Computed values

Task: estimate the HSE06 result for Ga4PAs2Sb (space group R3m).
Answer: formation energy from the elements -0.38 eV atom⁻¹

Q: What does r2SCAN give for AgAlS2 (silver aluminium sulfide) (space group P3m1, #156) ((11-20)-plane biaxial strain: -2.4%)?
A: The volume is 17.8 Å³/atom.
In the lab, unstrained AgAlS2 (P3m1) shows a volume of 18.14 Å³/atom (diffraction).

Q: What does HSE06 give for ZrHfN2 (space group Pmma, #51) (remark: doubtful: it includes the strain energy of another functional's geometry)?
A: The formation energy from the elements is -1.78 eV atom⁻¹.

Task: estimate the HSE06 result for MnNi3Ga2 (space group P-3m1) (+1.5% biaxial strain in the (0001) plane, other dimensions held) (remark: doubtful).
Answer: E_strain 6.155 meV per atom and mean in-plane stress σ_∥ (positive = tensile) 5.211 GPa